Simulation summary

Calculations on SnSi3 [P-4m2] with DFT (r2SCAN) yield a volume of 23.4 Å³ per atom.

With DFT (r2SCAN), we obtain for orthorhombic ordered Ta₀.₃₇₅Nb₀.₆₂₅ [No. 47] a volume of 18.0 Å³ per atom.

Calculations on hcp Zn with PET-OMAD-S (machine-learned potential) yield a volume of 14.2 Å³ per atom. In the lab, it shows a volume of 15.21 Å³/atom (diffraction).

With DFT (LDA), we obtain for cubic Y₃ThN₄ [No. 221] a volume of 14.8 Å³ per atom.

Calculations on rhombohedral InSbSe₃ [No. 160] with MACE-MPA-0+D3(BJ) (machine-learned potential) yield a volume of 25.5 Å³ per atom.

With DFT (PBE), we obtain for monoclinic HfTa₃Nb₂N₆ [No. 8] a volume of 11.0 Å³ per atom.

Calculations on monoclinic Pb₃ZrHf₂O₉ [No. 8] with DFT (PBE) yield a volume of 14.8 Å³ per atom.

With PET-OMat-S (machine-learned potential), we obtain for TaMnGe4 [C2/m] a volume of 15.4 Å³ per atom.

With rev-vdW-DF2, we obtain for graphite (C) [P63/mmc] a volume of 8.7 Å³ per atom. Measurements on it find a volume of 8.82 Å³/atom (diffraction).

With DFT (PBEsol), we obtain for rhombohedral ordered AlP₀.₆As₀.₄ [No. 160] a volume of 21.4 Å³ per atom.

Calculations on FeB-type TiSi with DFT (PBEsol) yield a volume of 14.5 Å³ per atom.

With PET-MAD-S 1.6+D3(BJ) (machine-learned potential), we obtain for TaP [I41md] a volume of 15.4 Å³ per atom.